First-principles data

Ag1 Au4 Sn1 (F4̄3m) by DFT-LDA (remark: without LO-TO splitting) -> highest Γ-point phonon frequency 252 cm⁻¹
Ag3Tl2BiO6 (C2/m), -0.8% biaxial strain in the (100) plane by DFT (r2SCAN) (remark: without LO-TO splitting) -> highest Γ-point phonon frequency 541 cm⁻¹
La1 Nb2 Ru3 (P4/mmm), (100) biaxial strain, ε = +2.4% by SevenNet-0 (machine-learned potential) (remark: without LO-TO splitting) -> highest Γ-point phonon frequency 194 cm⁻¹
Co1 Ta2 W1 (Fm3̄m) by DFT (PBEsol) (remark: without LO-TO splitting) -> highest Γ-point phonon frequency 202 cm⁻¹
Ag1 Cd1 Y2 (P4/mmm), (001) biaxial strain, ε = +2.4% by DFT (r2SCAN) (remark: without LO-TO splitting) -> highest Γ-point phonon frequency 148 cm⁻¹
SrZnO2 (R-3m), at 3 GPa by DFT (r2SCAN) (remark: without LO-TO splitting) -> highest Γ-point phonon frequency 790 cm⁻¹
TiTaCuC (R3m) by PET-MAD-S 1.6 (machine-learned potential) (remark: without LO-TO splitting) -> highest Γ-point phonon frequency 663 cm⁻¹
Na2AgAuTe2 (P-6m2) by DFT (PBEsol) (remark: without LO-TO splitting) -> highest Γ-point phonon frequency 168 cm⁻¹
N1 Ti1 (P6̄m2) by MACE-MPA-0 (machine-learned potential) (remark: without LO-TO splitting) -> highest Γ-point phonon frequency 439 cm⁻¹
B1 N1 Ti2 (Cmcm), shear strain of +1.5% between the [100] and [010] directions by DFT (PBEsol) (remark: without LO-TO splitting) -> highest Γ-point phonon frequency 843 cm⁻¹
As2 Ga4 In1 N3 (R3m) by DFT (r2SCAN) (remark: without LO-TO splitting) -> highest Γ-point phonon frequency 629 cm⁻¹
Al2 P1 Sb1 (R3m), ε_[0001] = +2.25%, uniaxial by MACE-MPA-0 (machine-learned potential) (remark: without LO-TO splitting) -> highest Γ-point phonon frequency 406 cm⁻¹
ScTiMn4 (F-43m) by DFT (PBEsol) (remark: without LO-TO splitting) -> highest Γ-point phonon frequency 370 cm⁻¹
Al2 Rh1 Ru1 (Fm3̄m), lattice parameters set to RhCoAl₂ values by DFT (PBEsol) (remark: without LO-TO splitting) -> highest Γ-point phonon frequency 384 cm⁻¹
FeC2N2S2 (C2/m), +1.5% uniaxial strain along [100] by rVV10 (remark: not the ground state; without LO-TO splitting) -> highest Γ-point phonon frequency 2046 cm⁻¹
Au2 S3 Sc2 Se1 (Cm) by hybrid DFT (HSE06) (remark: without LO-TO splitting) -> highest Γ-point phonon frequency 352 cm⁻¹
2H-WSe₂, (0001) biaxial strain, ε = +3% by r2SCAN+rVV10 (remark: without LO-TO splitting) -> highest Γ-point phonon frequency 300 cm⁻¹ [measured: unstrained WSe2 (P63/mmc): highest zone-centre phonon = 310 cm⁻¹ (resonant Raman scattering)]
Al3 As2 In1 P2 (Amm2), ε_[100] = +2.4%, uniaxial by DFT (PBEsol) (remark: without LO-TO splitting) -> highest Γ-point phonon frequency 394 cm⁻¹
α-CuInSe₂ by DFT-LDA (remark: without LO-TO splitting) -> highest Γ-point phonon frequency 225 cm⁻¹ [measured: highest zone-centre phonon = 212 cm⁻¹ (unpolarised far-infrared reflectivity)]
F6 Hf1 Mn1 (R3̄) by DFT (PBEsol) (remark: without LO-TO splitting) -> highest Γ-point phonon frequency 640 cm⁻¹
Co1 Fe1 Ga1 Ti1 (F4̄3m) by AM05 (remark: without LO-TO splitting) -> highest Γ-point phonon frequency 281 cm⁻¹
tetragonal GeO₂, shear strain of +6.75% between the [001] and [110] directions by rigid-ion Morse (force field) (remark: without LO-TO splitting) -> highest Γ-point phonon frequency 983 cm⁻¹ [measured: unstrained GeO2 (rutile-type, P42/mnm): highest zone-centre phonon = 873 cm⁻¹ (300 K, micro-Raman spectroscopy)]
Br2 Se2 Zr1 (C2/m), (001) biaxial strain, ε = -2.4% by rVV10 (remark: without LO-TO splitting) -> highest Γ-point phonon frequency 299 cm⁻¹
Ag1 Al1 Au2 (C2/m), lattice parameters set to Au₂AgZn values by SevenNet-0 (machine-learned potential) (remark: doubtful: it relaxed to a cell whose proportions differ from the given one's by over 8%; without LO-TO splitting) -> highest Γ-point phonon frequency 211 cm⁻¹